compound & space group & case & functional & volume per atom [A^3/atom] & expt. \\
\hline
L12 scandium trialuminide & Pm-3m & P = 10 GPa & LDA & 14.9 & - \\
face-centered cubic titanium & - & - & LDA & 16.0 & Ti (P63/mmc): volume 17.64 Å³/atom (diffraction) \\
Ge2Si & I4_1/amd & - & PBEsol & 21.7 & - \\
MgO2Zn & I4_1/amd & - & r2SCAN & 9.5 & - \\
fluorite-type CuAl2 & Fm-3m & - & PBE & 16.1 & CuAl2 (I4/mcm): volume 14.96 Å³/atom (diffraction) \\
wurtzite aluminium nitride & P6_3mc & (10-10) biaxial strain, ε = -0.5% & PBEsol & 10.4 & unstrained AlN (P63mc): volume 10.43 Å³/atom (diffraction) \\
CNTaTi & P4/mmm & - & PBEsol & 10.2 & - \\
anatase titanium(IV) oxide & I4_1/amd & - & PBEsol & 11.3 & volume 11.37 Å³/atom (298 K, diffraction) \\
Mo3Ta & P4/mmm & - & r2SCAN & 16.1 & - \\
Au3Cd & Pm-3m & - & PBEsol & 17.5 & Au3Cd (P4/mmm): volume 17.46 Å³/atom (diffraction) \\
InW3 & Fm-3m & - & PET-MAD-S 1.6 (machine-learned potential) & 16.9 & - \\
BrClLi2 & P4/mmm & - & PBE & 19.1 & - \\